* Ni3IrRu4 (Fmm2), -3% biaxial strain in the (010) plane, other dimensions held: PBEsol mean distance to the nearest neighbour 2.521 Å, shortest distance from Ir to its first shell of neighbours 2.540 Å, longest distance from Ir to its first shell of neighbours 2.578 Å
* AgNaGeS3 (P21): r²SCAN+D3(BJ) electron effective mass 0.32 m_e
* ScInN2 (P3m1), on the lattice of InGaN2: PW91 hole mass (harmonic mean over directions) 0.496 m_e
* Sc2LaN3 (P-3m1), on the lattice of YSc2N3: MACE-MPA-0 (machine-learned potential) elastic constant C44 137.6 GPa
* Zn3SSe2 (P3m1): LDA calculated smallest direct gap 1.047 eV
* GaSc4YN6 (P4mm), at 6 GPa: PBEsol change in volume -2.960 %
* SiC3 (P-4m2): PET-OMAD-S (machine-learned potential) shear modulus (Hill average) 244.2 GPa, Young's modulus (Hill average) 563.5 GPa, elastic constant C11 618.0 GPa, elastic constant C12 7.25 GPa, elastic constant C13 132.4 GPa, elastic constant C33 685.6 GPa
* hafnium(IV) chloride (HfCl4) (P2/c): PET-OMat-S+D3(BJ) (machine-learned potential) volume 27.4 Å³/atom [experimental value: volume = 27.35 Å³/atom (diffraction)]
* HfNbN2 (P-6m2): PBE volume 11.3 Å³/atom
* Ni3Cr (R-3m): PET-OMat-S (machine-learned potential) volume 10.9 Å³/atom
* barium ferroniobate (Ba2FeNbO6) (Amm2): CHGNet 0.3.0 (machine-learned potential) volume 14.1 Å³/atom
* Al3AsSb2 (Imm2): PBE (remark: doubtful) volume 27.9 Å³/atom
* zinc-blende mercury(II) telluride: SCAN (remark: without LO-TO splitting) highest zone-center phonon 92 cm-1 [experimental value: HgTe (zinc blende, F-43m): highest zone-centre phonon = 116 cm⁻¹ (film, 1.5 K, resonant Raman scattering)]
* CdPbSe2 (R-3m): PBE electron effective mass 0.20 m_e
* GaIn3Se2S2 (R3m), +3% biaxial strain in the (0001) plane: PBE+D3(BJ) lattice constant a 3.997 Å, lattice constant c 47.47 Å, density 4.825 g/cm³, mean distance to the nearest neighbour 2.583 Å, shortest distance from Ga to its first shell of neighbours 2.477 Å, longest distance from Ga to its first shell of neighbours 2.633 Å
* Al5CuNi3Co (P4mm): r2SCAN density 6.054 g/cm³, mean distance to the nearest neighbour 2.476 Å, lattice constant a 2.881 Å, lattice constant c 14.32 Å, mean distance from the Co site to its 14 nearest neighbours 2.635 Å
* Ba2H3NO6 (P-62m), +2% uniaxial strain along [0001]: HSE06@PBE calculated smallest direct gap 4.512 eV
* TaTi (Cmmm): PBE density of states within about 0.2 eV of the Fermi level 1.784 states/eV per atom, mean Fermi velocity 3.515 10⁵ m/s
* Al2GaN3 (P3m1): PBEsol hole mass (harmonic mean over directions) 0.719 m_e
* Ge7Si (P3m1): LDA formation energy 0.01 eV/atom
* TiZrBa2O6 (I4/mmm), on the lattice of Ba2ZrPbO6: r2SCAN calculated band gap 2.48 eV [experimental value: unstrained TiZrBa2O6 (alloy, Pm-3m): band gap = 3.3 eV (diffuse reflectance)]
* Cu2HgHfS4 (I-42m): PBE elastic Debye temperature 199.0 K
* Zn2MgSe3 (P3m1): PBE lowest optical phonon at the zone centre (negative if imaginary) 40.90 cm⁻¹
* K2OsBr6 (Fm-3m), +2% uniaxial strain along [001]: r2SCAN magnetic moment 0.22 μB/atom
* Cs2IBr (Fm-3m), +1.6% biaxial strain in the (001) plane: PBEsol volume 43.4 Å³/atom
* hcp Cu (P63/mmc): r²SCAN+rVV10 density of states within about 0.2 eV of the Fermi level 0.305 states/eV per atom, mean Fermi velocity 10.50 10⁵ m/s
* Cd4SeTe3 (P3m1), +2% biaxial strain in the (0001) plane: PET-OMAD-S (machine-learned potential) volume 33.4 Å³/atom
* In2Ga (I4/mmm): PBEsol calculated band gap 0.00 eV
* AlIn2Sc2N5 (R3m), +0.8% biaxial strain in the (0001) plane: PET-OMat-S+D3(BJ) (machine-learned potential) energy relative to the unstrained cell 2.108 meV/atom, mean in-plane stress, positive in tension 3.620 GPa
* Ni7Co2Fe2Mn (Amm2): PBEsol lattice constant a 3.539 Å, lattice constant b 4.903 Å, lattice constant c 14.72 Å, density 9.041 g/cm³, mean distance to the nearest neighbour 2.436 Å, shortest distance from Fe to its first shell of neighbours 2.422 Å
* anatase-type tin(IV) oxide, -4.5% biaxial strain in the (100) plane, other dimensions held: PBEsol lowest optical phonon at the zone centre (negative if imaginary) 122.9 cm⁻¹, mean electronic relative permittivity 3.831, long-wavelength refractive index (mean over directions) 1.957 [experimental value: unstrained SnO2 (P42/mnm): electronic permittivity = 4.1 (approximate value), refractive index = 2 (mean index)]
* CuAu-I-type MnPt: PBE (remark: doubtful: the run may have ended in a false, metastable or unconverged electronic or spin state) density of states within about 0.4 eV of the Fermi level 0.587 states/eV per atom, largest spin moment on one atom 3.374 μB [experimental value: ordered moment = 4.3 μB (powder, for Mn, 295 K, neutron diffraction)]